r2SCAN meta-GGA run on Zr3PtPdNiCd3 [#189], keeping the Zr3PtPdNiAl3 lattice finished: N(E) within ~0.4 eV of EF = 0.667 states/eV per atom
r2SCAN meta-GGA run on SnPbSi4CGe5 [#146], +0.8% biaxial strain parallel to (0001) finished: N(E) within ~0.4 eV of EF = 0.135 states/eV per atom, strain-induced change in total energy = 1.244 meV/atom, mean in-plane stress (negative in compression) = 1.311 GPa
GGA-PBEsol run on Mn3Pt [#115], +0.8% uniaxial deformation along [100] finished: N(E) within ~0.4 eV of EF = 1.082 states/eV per atom, maximum spin magnetic moment on a single atom = 2.614 Bohr magnetons, strain-induced change in total energy = 0.416 meV/atom, σ (uniaxial, tension positive) = 1.367 GPa [lab value: unstrained Mn3Pt (Pm-3m): ordered moment = 3 μB (for Mn, 77 K, neutron powder diffraction)]
GGA-PBEsol run on PdNi7Si8 [Cm], +2% biaxial strain in the (010) plane, other dimensions held finished: N(E) within ~0.4 eV of EF = 0.302 states/eV per atom, strain-induced change in total energy = 11.02 meV/atom, mean in-plane stress (negative in compression) = 6.912 GPa
GGA-PBEsol run on Ag2SnBiTe4 [#74], ordered Imma structure with 62% unlike-atom pairs finished: N(E) within ~0.4 eV of EF = 0.403 states/eV per atom, total-energy difference E − E(ordered P2/m) = 55.21 meV/atom
r2SCAN meta-GGA run on Hf9Ta2NbO3 [#164], -0.75% uniaxial deformation along [0001] finished: N(E) within ~0.4 eV of EF = 0.541 states/eV per atom, strain-induced change in total energy = 0.960 meV/atom, σ (uniaxial, tension positive) = -2.199 GPa
GGA-PBEsol run on FeAlO4 [I41md] finished: N(E) within ~0.4 eV of EF = 0.348 states/eV per atom, maximum spin magnetic moment on a single atom = 1.983 Bohr magnetons
rVV10 run on Ta4MoSe10 [#160] finished: N(E) within ~0.4 eV of EF = 0.560 states/eV per atom
GGA-PBEsol run on SrLaCu2Ge12 [#139] finished: N(E) within ~0.4 eV of EF = 0.446 states/eV per atom
AM05 run on HfV2Ta6C6 [Immm] finished: N(E) within ~0.4 eV of EF = 0.475 states/eV per atom
HSE06 hybrid DFT run on LaPdPtGe2 [#5] finished: N(E) within ~0.4 eV of EF = 0.399 states/eV per atom
r2SCAN+SOC run on Pd6CuAuIn2 [#2], +1.6% biaxial strain parallel to (001) finished: N(E) within ~0.4 eV of EF = 0.394 states/eV per atom